First-principles data

Li$_2$MgCrRe$_2$B$_6$P$_{12}$ (space group P31m, #157)
functional: HSE06
density: 4.69 g/cm³
energy above competing phases: 92 meV/atom

Sc(C$_2$H$_3$O$_2$)(OCN)F (space group P1, #1)
functional: HSE06
static dielectric constant: 5.4

LiPr$_2$FeO$_6$ (space group P2$_1$/c, #14)
functional: r2SCAN
formation energy: -2.71 eV/atom

InGaS$_2$ (space group R3m, #160), (11-20) face
functional: r2SCAN
surface energy: 0.68 J/m2

Cu$_3$Be$_2$B$_6$O$_{14}$ (space group P-43m, #215)
functional: r2SCAN+U
density: 4.20 g/cm³
energy above competing phases: 218 meV/atom

Ti4Ge2N7 (space group P-3m1)
functional: r2SCAN
contrast of the reflectance between polarisations at 555 nm: 0 points

LiVS2 (space group P-3m1)
functional: HSE06
calculated least direct gap: 1.51 eV

Ru$_2$TiGe (space group P6$_3$/mmc, #194)
functional: r2SCAN
volume: 15.2 Å³/atom

B$_{22}$P$_3$Se$_4$ (space group P-3m1, #164)
functional: r2SCAN
volume: 11.1 Å³/atom

Ni$_2$Be$_2$P (space group P3m1, #156), (11-20) face, treated as non-magnetic
functional: r2SCAN
work function: 4.91 eV

niobium dioxide (NbO$_2$) (space group C2/m, #12)
functional: r2SCAN
lowest plasma frequency of any direction: 0.32 eV
highest plasma frequency of any direction: 0.56 eV
plasma frequency along a: 0.39 eV
plasma frequency along b: 0.56 eV
plasma frequency along c: 0.50 eV
root-mean-square Fermi velocity: 1.02 10⁵ m/s

Cu$_2$PaTe$_3$ (space group Cmcm, #63), (0 4 1) face
functional: r2SCAN+rVV10
remark: perhaps lowered by a distortion
surface energy: 0.64 J/m2

Sr$_3$Sn$_2$O$_7$ (space group Cmc2$_1$, #36)
functional: r2SCAN
shear modulus: 65 GPa
Young's modulus: 169 GPa

Rh2Ir (space group P63/mmc)
functional: r2SCAN
density: 15.85 g/cm³
energy above competing phases: 32 meV/atom
cohesive energy: 6.00 eV/atom
states at Fermi level: 1.19 per eV per atom

ScZr$_4$Os$_5$ (space group P4/m, #83)
functional: r2SCAN
bulk modulus: 211 GPa

Th3P4-type Th$_3$As$_4$, (3 2 1) face
functional: r2SCAN
surface energy: 1.16 J/m2

Sc$_3$SeS$_3$ (space group Cc, #9)
functional: r2SCAN
spin polarisation of the current, negative for the minority spin: 0.00 %
lowest plasma frequency of any direction: 2.66 eV
highest plasma frequency of any direction: 3.32 eV
resistivity times mean free path: 25.2 10⁻¹⁶ Ω m²
resistivity times mean free path, along the best axis: 21.7 10⁻¹⁶ Ω m²
resistivity times mean free path, along the worst axis: 32.2 10⁻¹⁶ Ω m²

MnPdO$_4$ (space group P2/m, #10)
functional: r2SCAN+U
volume: 9.8 Å³/atom

Tl2O (space group R-3m)
functional: HSE06 with spin-orbit coupling
calculated band gap: 0.84 eV

InAlP2 (space group Pmn21)
functional: TASK
calculated excess of the least direct gap over the band gap in TASK: 0.03 eV

Na2Li2Ca8BiSb3O4 (space group Pmmm), (110) surface
functional: r2SCAN+rVV10
ionization potential: 2.32 eV

KHf$_2$SbS$_6$ (space group C2/m, #12), temperature: 600, bands: hse06, carriers: electrons, doping: 21
functional: perturbation theory (r2SCAN)
electronic permittivity, as AMSET was given it: 6.1

LiIn$_2$S$_4$ (space group Fd-3m, #227), (3 1 0) face
functional: r2SCAN+rVV10
surface energy: 0.27 J/m2

CaYAl$_6$ (space group P4/mmm, #123)
functional: r2SCAN
formation energy: -0.29 eV/atom

Sc$_6$In$_4$S$_{13}$ (space group C2/m, #12)
functional: r2SCAN
volume: 23.8 Å³/atom

SnO2 (space group Fd-3m)
functional: the Bethe-Salpeter equation (on r2SCAN's bands)
binding energy of the lowest singlet exciton by the Bethe-Salpeter equation: 0.917 eV
height of the lowest singlet exciton above the lowest triplet: 264.2 meV
best-polarised oscillator strength of the first bright exciton: 3.3 per nm³
total oscillator strength of the first bright exciton: 3.35 per nm³
separation of the lowest singlet from the first that isn't dark: 418 meV
height of the first bright exciton above the lowest singlet: 418 meV
lab value: SnO2 (P42/mnm): exciton binding 0.03 eV (from the exciton spectra)

Li$_2$Sr$_3$Ge$_3$ (space group Cmcm, #63), (0 1 1) face
functional: r2SCAN+rVV10
surface energy: 0.83 J/m2

La$_2$NiIr$_3$ (space group R-3m, #166)
functional: r2SCAN
magnetic moment: 0.00 μB/atom

Cs$_4$TlZr$_7$Ti$_4$Nb$_7$O$_{42}$ (space group P1, #1)
functional: r2SCANh, of the electrons alone, at long wavelengths
refractive index: 1.871
birefringence: 0.242

CoBe2 (space group P-62m), (20-21) surface
functional: r2SCAN
remark: perhaps lowered by a distortion
surface energy: 2.39 J/m2

Ta$_2$MoC$_3$ (space group P6$_3$/mmc, #194)
functional: r2SCAN
shear modulus: 202 GPa
Young's modulus: 507 GPa

Sr$_2$YN$_2$ (space group P-3m1, #164), spin-orbit: if heavy
functional: phonons alone in r2SCAN, at 300 K
phonon-limited resistivity at 300 K in r2SCAN, with any correction for spin-orbit coupling: 6.18 μΩ cm
mean free path of electrons at 300 K in r2SCAN, with any correction for spin-orbit coupling: 82.9 nm